| compound | symmetry | system | theory | V/N [Å³ per atom] | measured |
|---|---|---|---|---|---|
| Y2CuS4 | I4/mmm | - | SevenNet-0 (machine-learned potential) | 20.4 | - |
| BaHg2Si2Se7 | Pc | - | PET-MAD-S 1.6 (machine-learned potential) | 30.7 | - |
| ScCo3B2 | P6/mmm | -1.5% biaxial strain in the (11-20) plane | PET-MAD-S 1.6 (machine-learned potential) | 9.8 | unstrained ScCo3B2 (P6/mmm): volume 10.27 Å³/atom (diffraction) |
| SnSi7 | P3m1 | +2% biaxial strain in the (0001) plane | PET-MAD-S 1.6 (machine-learned potential) | 22.5 | - |
| WZ GaAs | - | - | GFN1-xTB (tight binding) | 24.1 | GaAs (F-43m): volume 22.59 Å³/atom (diffraction) |
| Zr3O | R-3c | - | DFT (PBE) | 18.1 | volume 17.83 Å³/atom (diffraction) |
| FeAl2O4 | Fd-3m | +2% uniaxial strain along [110] | MACE-MPA-0 (machine-learned potential) | 10.1 | unstrained FeAl2O4 (Fd-3m): volume 9.69 Å³/atom (diffraction) |
| Ti4TaGa4Al | C2/m | -2% uniaxial strain along [001] | DFT (PBE) | 15.9 | - |
| nitratine (NaNO3) | R-3c | - | DFT (PBEsol) | 12.4 | volume 12.48 Å³/atom (293 K, diffraction) |
| ordered Sb2Se1.5Te1.5 | Pm | - | MACE-MPA-0+D3(BJ) (machine-learned potential) | 30.2 | - |
| MgHfSi | P63/mmc | - | DFT (PBEsol) | 17.3 | - |
| InGaPAs | R3m | - | r2SCAN meta-GGA | 24.3 | - |
| CuAl2O2S2 | Imma | - | SevenNet-l3i5 (machine-learned potential) | 12.9 | - |
| CoPtAl2 | P3m1 | - | MACE-MPA-0 (machine-learned potential) | 14.3 | - |
| ZrTi3Si2Ge2 | Pmmm | at 12 GPa | DFT (PBE) | 14.9 | - |
| SrGeTeSe6 | P312 | - | SevenNet-0 (machine-learned potential) | 29.8 | - |
| TaAlW5Mo | R3m | - | DFT (PBEsol) | 15.7 | - |
| Tl2Ga2Se3Te | P3m1 | - | DFT-LDA | 27.7 | - |
| α-Ga2O3 | R-3c | - | PET-OMat-S (machine-learned potential) | 10.1 | Ga2O3 (C2/m): volume 10.44 Å³/atom (273 K, diffraction) |
| BNO4 | P21 | at 15 GPa | DFT (PBEsol) | 7.5 | - |
| LuYAl2O6 | P4/mmm | - | SevenNet-0 (machine-learned potential) | 10.1 | - |
| MoSiC2 | P-4m2 | - | DFT (PBEsol) | 11.8 | - |
| W2Mo | Cmme | +2.4% biaxial strain in the (001) plane | PET-MAD-S 1.6 (machine-learned potential) | 16.4 | - |
| MgAgP | Pnma | +3% biaxial strain in the (001) plane | CHGNet 0.3.0+D3(BJ) (machine-learned potential) | 17.5 | - |